DFT results

HSE06 gives orthorhombic Ca₄CN₄ (Pnma) a computed band gap of 2.65 eV.
r2SCAN+rVV10 gives monoclinic AlInCdGeN₄ (Pc) a computed band gap of 1.71 eV.
HSE06 predicts that monoclinic HfRb₂Te₃ (C2/c) has a computed least direct gap of 1.85 eV and a computed band gap with spin-orbit coupling of 1.73 eV.
r2SCAN gives tetragonal Nb₉BiO₂₅ (I4̄) a formation energy of -2.65 eV/atom.
HSE06 gives rhombohedral Al₃CoO₆ (R3̄) a computed band gap of 4.85 eV.
r2SCAN gives orthorhombic Ni₄ScLa₃ (Pmm2) a density of 6.83 g/cm³, an energy above competing phases of 49 meV/atom, a cohesive energy of 4.58 eV/atom and a states at Fermi level of 0.73 per eV per atom.
r2SCAN+U gives triclinic Fe₈Ca₇LiTe₈O₄₈ (P1) (remark: the magnetic order is undecided) a net magnetic moment of 0.43 μB/atom.
r2SCAN gives hexagonal W₂CuN₃ (P6̄m2) a formation energy of -0.41 eV/atom.
r2SCAN predicts that orthorhombic HfCuNaSe₃ (Pnma) has a bulk modulus of 39 GPa.
r2SCAN+U, at the ground state's structure predicts that RbGdZnSe3 (Cmcm) has an estimated depth of Ce³⁺'s 5d level below the conduction band of -0.08 eV.
r2SCAN+rVV10 gives CsTi7Bi3 (P-3m1) a computed band gap of 0.00 eV.
the study of adsorption in HSE06+D4 (starting from r2SCAN's structures) predicts that tetragonal SnPd₄(121) (I4/m) has an adsorption energy of H by HSE06+D4 of -0.78 eV, an adsorption energy of S by HSE06+D4 of -1.42 eV and an adsorption energy of H less that of S by HSE06+D4 of 0.64 eV.
r2SCAN+U+rVV10 predicts that rhombohedral NbFeMn₂O₆ (R3) has a density of 5.32 g/cm³ and an energy above competing phases of 32 meV/atom.
a fit to the RPA's screening (on r2SCAN's bands) gives K2Dy2Cu4Sc2S9 (C2/m) an inverse range of the screening of 1.29 Å⁻¹.
Experimentally, SrSiO3 (Pm-3m) has a bulk modulus of 211 GPa (diamond-anvil cell P-V data). r2SCAN predicts that cubic perovskite SrSiO₃ has a bulk modulus of 229 GPa.
r2SCAN predicts that hexagonal Zr₂ScRbO₂N₂(0001) (P6₃mc) has a surface energy of 0.27 J/m2.
r2SCAN gives tetragonal Co₃VSi₆ (P4̄c2) a volume of 12.3 Å³/atom.
RPBE predicts that the (010) surface of ScTa2C3 (Immm) (slab: large) has an adsorption energy of O by RPBE of -0.01 eV, an adsorption energy of OH by RPBE of -0.17 eV and an adsorption energy of O less that of OH by RPBE of 0.16 eV.
r2SCAN predicts that cubic Cd₃Ni₂Ge (Fd3̄m) has a net magnetic moment of 0.00 μB/atom.
HSE06 gives tetragonal Ti₂PtO₆ (P4₂/mnm) a computed least direct gap of 2.52 eV.
HSE06 predicts that cubic AlFeAc₂O₆ (Fm3̄m) has a computed least direct gap of 3.58 eV, a density of 8.80 g/cm³ and an energy above competing phases of 15 meV/atom.
r2SCAN gives cubic CuTa₂₆C₂₇ (Fm3̄m) (without spin polarization) a volume of 11.1 Å³/atom.
evGW0 predicts that orthorhombic Zn₂La₆O₆Te₂Se₃ (Imm2) has a computed band gap of 3.36 eV.
r2SCAN predicts that tetragonal Hf₅Ba₄KN₁₀ (P4/n) has a bulk modulus of 103 GPa.